Calculations on TiMoVC2 (#160) with PET-OMat-S (machine-learned potential) yield an elastic stiffness c44 of 88.97 GPa, a Poisson's ratio (Hill) of 0.280, an isotropic aggregate VP of 7.660 km s⁻¹, a transverse acoustic velocity vT in polycrystalline form of 4.233 km s⁻¹ and an elastic Debye temperature θD of 627.2 K.
When MgAg (Pm-3m) is measured, the C44 is 47.55 GPa (single crystal, 300 K, ultrasonic pulse-echo). With LAK, we obtain for β′-MgAg an elastic stiffness c44 of 49.45 GPa, a Poisson's ratio (Hill) of 0.297, an isotropic aggregate VP of 4.101 km s⁻¹, a transverse acoustic velocity vT in polycrystalline form of 2.202 km s⁻¹ and an elastic Debye temperature θD of 273.9 K.